DFT results

Pd3Pt3Ge8 [Pm], Pm order with 50% unlike pairs by r²SCAN → formation energy -0.3 eV per atom
CoIr9Ru2 [P4/mmm], -2.4% biaxial strain parallel to (001) by PBEsol+SOC (remark: doubtful) → largest spin moment on one atom 0.414 μB
MgHgZn2Te4 [Ama2] by r²SCAN → hole mass (harmonic mean over directions) 0.237 m_e, energy relative to the I-42m order 2.522 meV/atom
Ta2ZrSiC4 [P3m1] by r²SCAN → bulk modulus 187 GPa
VCo [Pm-3m] by OFR2 → volume 12 Å³ per atom
ZnAuCuPd2 [Cmcm] by HSE06 → formation energy -0.4 eV per atom
PbRb2Cl4 [C2/m] by PBEsol → elastic Debye temperature 135.6 K
Ga4CoMn3 [P4/mmm] by PBEsol → density of states within about 0.2 eV of the Fermi level 0.437 states/eV per atom, spin polarisation near the Fermi level -21.10 %, largest spin moment on one atom 2.379 μB
Cd2Ge2As3P [C2] by r²SCAN → formation energy -0.2 eV per atom
Au3Pt5Co2Fe2 [Cm] by PBEsol → volume 14 Å³ per atom
C12H16NiO2Se8 [P-1] by TM → mean electron effective mass 1.75 electron masses
LaNaK2F6 [P4/mcc] by r²SCAN → formation energy -3.5 eV per atom
Cs2MnF4 [I4/mmm] by WC → net magnetic moment 0.0 μB per atom
Pd5Re3 [P2/m], keeping the Mn3Pd5 lattice by r²SCAN → density of states within about 0.4 eV of the Fermi level 1.152 states/eV per atom
C16H6Cl2N4 [P21/c], at 1.5 GPa by r²SCAN+D3(BJ) → hole mass (harmonic mean over directions) 2.396 m_e
VTlF8 [Amm2] by r²SCAN (remark: doubtful) → hole mass (harmonic mean over directions) 0.878 m_e
BiSnCu [I4mm] by rev-vdW-DF2 → density of states within about 0.2 eV of the Fermi level 0.447 states/eV per atom
CrVB2 [P-1] by r²SCAN → density of states within about 0.4 eV of the Fermi level 0.494 states/eV per atom, energy relative to the C2/m order -5.464 meV/atom
FeLaO3 [Imma], -1.6% biaxial strain parallel to (001) by r²SCAN → volume 12 Å³ per atom [experiment: unstrained FeLaO3 (Pnma): volume 12.11 Å³/atom (diffraction)]
permingeatite (Cu3SbSe4), -1% axial strain in the [001] direction by optB88-vdW → density of states within about 0.2 eV of the Fermi level 0.307 states/eV per atom
PdAuIn4 [P4/mmm] by r²SCAN → theoretical band gap 0.0 eV
IrTl2BiO8 [Cmmm] by r²SCAN → density of states within about 0.4 eV of the Fermi level 0.138 states/eV per atom, spin polarisation near the Fermi level 31.84 %, largest spin moment on one atom 1.097 μB
AgAlZrTe4 [I-4] by BEEF-vdW → mean electron effective mass 0.66 electron masses
V2NbGe [Ama2], keeping the NbV2Si lattice by PET-MAD-S 1.6 (machine-learned potential) → shear modulus (Hill average) 77.21 GPa, Young's modulus (Hill average) 201.6 GPa, Poisson's ratio (Hill average) 0.305, longitudinal speed of sound in a polycrystal 5.905 km/s, transverse speed of sound in a polycrystal 3.126 km/s, elastic Debye temperature 431.1 K
Al2SSeTe [Cm] by LDA → volume 25 Å³ per atom
CS2 [P42/mnm], under 0.5 GPa by rVV10 (remark: doubtful) → hole mass (harmonic mean over directions) 0.897 m_e
TaNbNi2Si2 [Pmn21], at 16 GPa by r²SCAN → lattice constant a 3.598 Å, lattice constant b 6.068 Å, lattice constant c 6.885 Å, density 9.885 g/cm³, mean distance to the nearest neighbour 2.349 Å, shortest distance from Si to its first shell of neighbours 2.234 Å
Pt3RhLa2Ge4 [P-4m2], keeping the La2RhPt3Si4 lattice by r²SCAN → mean distance to the nearest neighbour 2.613 Å, mean distance from the Ge site to its first shell of neighbours 2.475 Å
Al2Pt2CoCrTi2 [Pmmm], +0.75% axial strain in the [100] direction by PET-OMat-S (machine-learned potential) → energy relative to the unstrained cell 0.530 meV/atom, uniaxial stress, positive in tension 1.579 GPa
Ca3Au2Zn2Sb4 [P-3m1], -2.4% biaxial strain in the (0001) plane by PBEsol → theoretical band gap 0.0 eV
ZnRh3 [Imm2], +1.5% biaxial strain parallel to (100) by r²SCAN → density of states within about 0.2 eV of the Fermi level 0.720 states/eV per atom, mean Fermi velocity 4.126 10⁵ m/s, mean in-plane stress, positive in tension 6.385 GPa
C2N2O6S2 [C2/c], under 6 GPa by rVV10 (remark: without LO-TO splitting) → highest zone-center phonon frequency 1651 cm⁻¹